Calculated properties

| compound | space group | case | theory | result | experiment |
|---|---|---|---|---|---|
| cubic perovskite lanthanum aluminum oxide | - | [001]–[110] shear strain: +3.38% | DFT (PBE) | energy difference ΔE with respect to the unstrained lattice 5.943 meV per atom; stress in shear 5.104 GPa | - |
| 3R-copper indium oxide | - | - | DFT (PBE) | mean atomic volume 14.2 Å3/atom | volume 13.60 Å³/atom (diffraction) |
| Ba₂ZrSnO₆ | No. 225 | +2% biaxial (001) strain at constant perpendicular cell length | rigid-ion Morse (force field) | energy difference ΔE with respect to the unstrained lattice 13.35 meV per atom; average in-plane stress (σxx + σyy)/2 (tensile > 0) 7.003 GPa | - |
| NiPd | No. 99 | - | RPBE | magnetization M 0.50 Bohr magnetons per atom | - |